Task: estimate the DFT-r2SCAN result for Ta3HfC4 (tantalum hafnium carbide) (space group Pm-3m, No. 221) (remark: without LO-TO splitting).
Answer: top optical phonon 659 cm-1

As measured, Ta2C (P-3m1) has a formation enthalpy of -200.4 kJ/mol, or -0.6924 eV/atom (powder, 298 K, torsion-effusion CO equilibrium pressures at 1740-1900 K).
Task: estimate the DFT (LDA) result for α-Ta2C (space group P-3m1).
Answer: energy of formation -0.6 eV/atom

Task: estimate the DFT (LDA) result for CrB-type nickel monoboride (-1.2% biaxial strain in the (100) plane).
Answer: density of states within about 0.2 eV of the Fermi level 0.279 states/eV per atom, mean Fermi velocity 4.482 10⁵ m/s, energy relative to the unstrained cell 2.997 meV/atom and mean in-plane stress, positive in tension -5.399 GPa

Q: What does DFT-PBEsol give for the W-Ti compound W4Ti (space group R-3m, No. 166)?
A: The bulk modulus is 277 GPa.

Q: What does DFT-PBEsol give for ordered ZnS0.5Te0.5 (space group P-4m2, No. 115) (+1.5% biaxial strain in the (001) plane)?
A: The elastic constant C33 is 76.67 GPa, the elastic constant C44 is 36.39 GPa, the energy relative to the unstrained cell is 2.116 meV/atom, the mean in-plane stress, positive in tension is 1.143 GPa, the Poisson's ratio (Hill average) is 0.298 and the longitudinal speed of sound in a polycrystal is 4.325 km/s.

In experiments on Ag3Sb (Pmm2), the volume is 18.93 Å³/atom (diffraction).
Task: estimate the DFT (LDA) result for Ag3Sb (silver antimonide) (space group P-3m1, No. 164).
Answer: volume 19 Å³/atom

Task: estimate the DFT-PBEsol result for Hf3ZrN4 (space group Pm-3m).
Answer: density of states within about 0.2 eV of the Fermi level 0.311 states/eV per atom, shear modulus (Hill average) 168.0 GPa, Young's modulus (Hill average) 420.5 GPa, elastic constant C11 636.1 GPa, elastic constant C12 104.7 GPa and elastic constant C44 122.5 GPa

Q: What does PET-OMAD-S (machine-learned potential) give for TaO (tantalum monoxide) (space group Pm-3m, No. 221)?
A: The bulk modulus is 269 GPa.